Computed values

compound  space group  method  remark  ΔE<sub>f</sub> [eV/atom]  measured
BaCuP  #194  GGA-PBEsol  -  -0.79  -
Ag<sub>5</sub>In  #155  r2SCAN meta-GGA  -  -0.04  -
AsBa<sub>2</sub>Ge<sub>2</sub>PRu<sub>4</sub>  #38  GGA-PBEsol  -  -0.65  -
LaPd2In  R-3m  MS2  -  -0.77  -
Cd<sub>5</sub>HgSSe<sub>5</sub>  #146  r2SCAN meta-GGA  -  -0.68  -
CdS<sub>2</sub>Se<sub>3</sub>Zn<sub>4</sub>  #160  MACE-MPA-0+D3(BJ) (machine-learned potential)  -  -0.71  -
ordered CdSe<sub>0.5</sub>Te<sub>0.5</sub>  #166  LAK  doubtful: it includes the strain energy of another functional's geometry  -0.47  -
GaBAsSb  Pmm2  r2SCAN meta-GGA  -  0.10  -
LaAl3  R-3m  PET-OMat-S (machine-learned potential)  -  -0.40  LaAl3 (P63/mmc): formation enthalpy -176 kJ/mol (powder, direct calorimetry)
Ca<sub>4</sub>SeSr<sub>2</sub>Te<sub>5</sub>  #12  GGA-PBEsol  -  -1.73  -
BeCd2S3  Cmc21  GGA-PBEsol  -  -0.78  -
CaRh2O6  P-31m  DFT-LDA  doubtful: it includes the strain energy of another functional's geometry  -1.55  -
AlInPSb  #17  PBEsol+D3(BJ)+SOC  -  -0.11  -
ruthenium disulphide (RuS<sub>2</sub>)  #136  DFT-LDA  -  -0.48  RuS2 (Pa-3): formation enthalpy -201 kJ/mol
CdHgS<sub>4</sub>Zn<sub>2</sub>  #38  GGA-PBEsol  -  -0.61  -
C<sub>5</sub>Nb<sub>2</sub>Si<sub>2</sub>Ti  #160  GGA-PBEsol  -  0.06  -
HgRb<sub>2</sub>Se  #225  vdW-DF2  -  -1.03  -
AlGa<sub>2</sub>InP<sub>4</sub>  #156  DFT-LDA  doubtful: it includes the strain energy of another functional's geometry  -0.39  -
ordered AlAs<sub>0.25</sub>Sb<sub>0.75</sub>  #25  rMS-RPBEl  -  -0.24  -
Br<sub>3</sub>K<sub>2</sub>Rb  #164  mBEEF  -  -2.07  -
InNbRbTe<sub>4</sub>Tl  #23  GGA-PBEsol  -  -0.39  -
GeMoTi  #129  mBEEF  -  -0.19  -
Mo6CuAg  Pm-3  PET-OMat-S (machine-learned potential)  -  0.31  -
RbBaF3  R3c  HSE06 hybrid DFT  -  -3.46  -
BeZn3Te3S  Cm  WC  -  -0.49  -
I<sub>6</sub>SnZr  #148  HSE06 hybrid DFT  -  -0.92  -
N<sub>2</sub>Y<sub>3</sub>  #166  r²SCAN+SOC  doubtful: it includes the strain energy of another functional's geometry  -1.53  -
ordered Mg<sub>0.5</sub>Zn<sub>0.5</sub>Se  #8  HSE06 hybrid DFT  -  -1.13  -
AgPt<sub>2</sub>Ta  #123  r2SCAN meta-GGA  -  -0.39  -
Ga<sub>4</sub>In<sub>2</sub>SSe<sub>2</sub>Te<sub>3</sub>  #8  rVV10  -  -0.40  -
Rh5Sb3  Cmmm  GGA-PBEsol  -  -0.25  -
CaHN  I4mm  optB88-vdW  -  -0.92  -